{"compound": "CdSiAs2", "system": "thin film exposing the (11-20) face, about 8 Å thick (on the ordered crystal's own axes), with P for the outermost As", "method": "PBE+D3(BJ)", "IP [eV]": 5.0}
{"compound": "Al2NiCo (100)", "space_group": "P2_1, No. 4", "system": "9.1 Å film", "method": "GGA-PBEsol", "calculated band gap [eV]": 0.0}
{"compound": "Sc4YN5", "space_group": "C2/m, No. 12", "method": "PET-OMat-S (machine-learned potential)", "VRH shear modulus G [GPa]": 139.1, "isotropic Young's modulus in the Voigt–Reuss–Hill (VRH) scheme [GPa]": 332.4}
{"compound": "PtBaSb", "space_group": "P-6m2, No. 187", "method": "GGA-PBEsol", "cell parameter a [Å]": 4.535, "c [Å]": 4.893, "experiment": "a = 4.535, c = 4.884 Å"}
{"compound": "Zn2SO (010)", "space_group": "Cm, No. 8", "system": "10.4 Å film", "method": "GGA-PBEsol", "calculated direct gap Eg,dir [eV]": 1.940}
{"compound": "orthorhombic Cu2GeSe3 (100)", "system": "8.1 Å film", "method": "PBE+D3(BJ)", "remark": "doubtful", "vacuum work function [eV]": 5.0}
{"compound": "TaC", "system": "(001) film, about 11 Å thick, with Nb for the outermost Ta", "method": "optB88-vdW", "electronic DOS in a window of about ±0.2 eV centered on the Fermi energy [states/eV per atom]": 0.343}
{"compound": "rutile MoO2", "space_group": "P42/mnm", "system": "(001) surface, 4.0 Å film", "method": "r²SCAN+rVV10", "remark": "doubtful: it includes the strain energy of another functional's geometry", "surface energy [J/m²]": 1.9}
{"compound": "Tl2O", "space_group": "R-3m, No. 166", "method": "DFT-LDA", "average volume per atom [Å³/atom]": 22, "experiment": "volume = 22.51 Å³/atom (diffraction)"}
{"compound": "Pb4Pt (001)", "space_group": "Ccce, No. 68", "system": "10.0 Å film", "method": "GGA-PBEsol", "average nearest-neighbor distance [Å]": 2.770, "distance between the top and bottom atomic planes of the slab [Å]": 8.882, "minimum distance between any two atoms [Å]": 2.709}
{"compound": "As2Sb2S3Te3 (010)", "space_group": "C2/m, No. 12", "system": "8.0 Å film", "method": "GGA-PBE", "CBM depth below vacuum [eV]": 3.8}
{"compound": "SnGe2Si3N8", "space_group": "Pm, No. 6", "system": "substitutional carbon on the nitrogen site (C_N) (site 2 of 8), 12.5% C", "method": "GGA-PBEsol", "cell parameter a [Å]": 8.058, "b lattice parameter [Å]": 3.019, "c [Å]": 8.102, "doped-site bond distance d_avg, averaged over the 3 nearest neighbours [Å]": 1.849, "relative change in volume per atom [%]": 3.001}
{"compound": "Ba2CuO3", "space_group": "Immm", "system": "(001) surface, 13.0 Å film", "method": "GGA-PBEsol", "surface energy [J/m²]": 0.5}
{"compound": "cubic PbCsCl3", "space_group": "Pm-3m, No. 221", "method": "MACE-MPA-0 (machine-learned potential)", "average volume per atom [Å³/atom]": 38, "experiment": "volume = 35.22 Å³/atom (diffraction)"}
{"compound": "ZnHg3SeSTe2", "space_group": "Cm, No. 8", "method": "r2SCAN meta-GGA", "maximum zone-centre phonon frequency ω_max of the modelled cell [1/cm]": 248.6, "energy of mixing ΔE_mix (reference states: Hg3ZnSe2Te2 and Hg3ZnS2Te2, both in space group Cm) [meV/atom]": 3.163}
{"compound": "Ga3InO6", "space_group": "Cm, No. 8", "system": "substitutional nitrogen on the oxygen site (N_O) (site 6 of 6), 1 in 18", "method": "SevenNet-l3i5 (machine-learned potential)", "substitution energy [eV]": 4.6}
{"compound": "Sn3N4", "space_group": "P31c, No. 159", "system": "substitutional oxygen on the nitrogen site (O_N) (site 4 of 4), 1 in 16", "method": "SevenNet-0 (machine-learned potential)", "substitution energy [eV]": -3.0}
{"compound": "Mo3V (010)", "space_group": "Cmmm, No. 65", "system": "6.6 Å film", "method": "PET-OMAD-S (machine-learned potential)", "surface energy [J/m²]": 3.0}
{"compound": "Y2O3 (0001)", "space_group": "R-3c, No. 167", "system": "5.0 Å film", "method": "WC", "IP [eV]": 3.2}
{"compound": "In5GaP6", "space_group": "P3m1", "system": "neutral Ga interstitial, 36-atom cell", "method": "revPBE", "remark": "doubtful", "total spin magnetic moment of the cell [μB]": 0.334, "maximum local spin moment [μB]": 0.025}
{"compound": "SnZn2GeN4", "space_group": "Pc, No. 7", "method": "r2SCAN meta-GGA", "average volume per atom [Å³/atom]": 12}
{"compound": "SiC7", "space_group": "Amm2, No. 38", "method": "PET-OMat-S (machine-learned potential)", "average volume per atom [Å³/atom]": 7}
{"compound": "akimotoite (MgSiO3)", "space_group": "R-3", "system": "(11-20) surface, 9.4 Å film", "method": "PBE+D3(BJ)", "calculated band gap [eV]": 3.8, "experiment": "bulk MgSiO3 (enstatite, Pbca): band gap = 8.8 eV (300 K, normal-incidence specular reflectance)"}
{"compound": "Nb2CN (11-20)", "space_group": "P3m1, No. 156", "system": "6.6 Å film", "method": "vdW-DF-C09", "vacuum work function [eV]": 3.7}